{"formula": "GaBF4", "sg": "I-42m", "xc": "DFT-r2SCAN", "atomic volume [Å³ per atom]": 15.1}
{"formula": "ZnHg2MgTe4", "sg": "I-42m", "xc": "PET-OMat-S (machine-learned potential)", "atomic volume [Å³ per atom]": 34.3}
{"formula": "pyrochlore calcium pyrotantalate", "case": "-1.5% strain applied along the [111] axis", "xc": "DFT-HSE06", "atomic volume [Å³ per atom]": 12.8, "experiment": "unstrained Ca2Ta2O7 (Fd-3m): volume 12.67 Å³/atom (diffraction)"}
{"formula": "Hg2GeTe4", "sg": "I-4", "xc": "rev-vdW-DF2", "atomic volume [Å³ per atom]": 34.0}